| crystal | space group | system | functional | remark | result | experimental value |
|---|---|---|---|---|---|---|
| Cd5S3Te2 | Imm2 | - | hybrid DFT (HSE06) | - | calculated smallest direct gap 1.104 eV; hole mass (harmonic mean over directions) 0.447 m_e | - |
| Ti2Pd2GeSi | R3m | - | DFT (PBEsol) | - | calculated smallest direct gap 1.214 eV | - |
| SrV2O6 | C2/m | +2.4% biaxial strain in the (010) plane, other dimensions held | r²SCAN0 | - | calculated smallest direct gap 5.352 eV | - |
| Na2InGaH4 | Amm2 | +2.4% uniaxial strain along [001] | DSH | - | calculated smallest direct gap 1.848 eV | - |
| CsRb2As | Fm-3m | - | DFT-LDA | - | calculated smallest direct gap 0.513 eV | - |
| RbSnH2 | C2 | on the lattice of RbGeH2 | N12-SX | - | calculated smallest direct gap 2.757 eV | - |
| Zn2SeTe | P-4m2 | +0.5% uniaxial strain along [001] | DFT (r2SCAN) | - | calculated smallest direct gap 1.464 eV | unstrained ZnSe0.5Te0.5 (alloy, F-43m): band gap 2.12 eV |
| MgCd2S3 | Immm | +4.5% shear strain between [010] and [001] | DFT-LDA | - | calculated smallest direct gap 0.480 eV | - |
| SiBr2Cl | C2/m | at 2 GPa | GW (G₀W₀@HSE06) | - | calculated smallest direct gap 7.023 eV | - |
| Tl2O2ClI | Pmm2 | +2.4% biaxial strain in the (001) plane | HLE17 | - | calculated smallest direct gap 0.338 eV | - |
| HgSb2Se2Cl2 | C2/m | +2.4% biaxial strain in the (001) plane | evGW@r²SCAN | - | calculated smallest direct gap 2.061 eV | - |
| CsInTe2 | C2 | - | DFT-LDA | - | calculated smallest direct gap 1.525 eV | - |
| 3R-MoTe2 | - | +1.5% biaxial strain in the (0001) plane | B3LYP | - | calculated smallest direct gap 1.813 eV | unstrained MoTe2 (P63/mmc): smallest direct gap 1.03 eV (room-temperature photoluminescence) |
| Sc2GaN3 | P2_1/m | on the lattice of Sc2InN3 | DFT (PBEsol) | - | calculated smallest direct gap 0.839 eV | - |
| InAl2GaAs2Sb2 | Pm | +1.5% biaxial strain in the (010) plane, other dimensions held | HISS+SOC | - | calculated smallest direct gap 0.801 eV; energy relative to the unstrained cell 5.878 meV/atom; mean in-plane stress, positive in tension 2.264 GPa | - |
| AlInSbBi | Pmm2 | -2.4% biaxial strain in the (010) plane | PBE0 | doubtful: the run may have ended in a false, metastable or unconverged electronic or spin state | calculated smallest direct gap 0.335 eV | - |
| Cd2Zn3Se5 | R3m | on the lattice of Mg2Zn3Se5 | LMBJ | - | calculated smallest direct gap 2.220 eV | - |
| In2BiSbS6 | Pmn2_1 | +0.75% biaxial strain in the (100) plane | GW (G₀W₀@HSE06) | - | calculated smallest direct gap 2.724 eV | - |
| MgCd2Zn5Se8 | P3m1 | - | hybrid DFT (HSE06) | - | calculated smallest direct gap 2.004 eV | - |
| TlPF6 | R-3 | - | DD-RSH-CAM | - | calculated smallest direct gap 9.757 eV | - |
| BeGaAlTe4 | I-4 | - | WC | - | calculated smallest direct gap 1.761 eV | - |
| AgGaO2 | I-42d | -1.2% uniaxial strain along [110] | hybrid DFT (HSE06) | - | calculated smallest direct gap 1.730 eV; energy relative to the unstrained cell 0.506 meV/atom; uniaxial stress, positive in tension -0.992 GPa | unstrained AgGaO2 (Pna21): band gap 2.2 eV (powder) |
| InGaSeTe | P3m1 | -1.5% biaxial strain in the (0001) plane | HSE06+D3 | - | calculated smallest direct gap 1.040 eV; energy relative to the unstrained cell 3.902 meV/atom; mean in-plane stress, positive in tension -1.397 GPa | - |
| Mg2CdZnO4 | Amm2 | - | r²SCANh+SOC | - | calculated smallest direct gap 2.636 eV | - |